DFT (PBE) gives ZnSiN2 in P3m1 ((10-10) biaxial strain, ε_∥ = +2%, ε_⊥ = 0) a conduction-band effective mass of 0.18 m0. DFT (PBEsol) gives ZnSe (pressurized to 2 GPa) a conduction-band effective mass of 0.10 m0. As measured, ZnSe (F-43m) at ambient pressure has an electron mass of 0.17 m_e. DFT (PBEsol) gives B1 TiC (pressurized to 6 GPa) (remark: without LO-TO splitting) a maximum zone-center phonon frequency (no LO-TO splitting) of 563 1/cm. WC gives TiCl2 in Fm-3m a magnetic moment per atom of 0.7 Bohr magnetons per atom.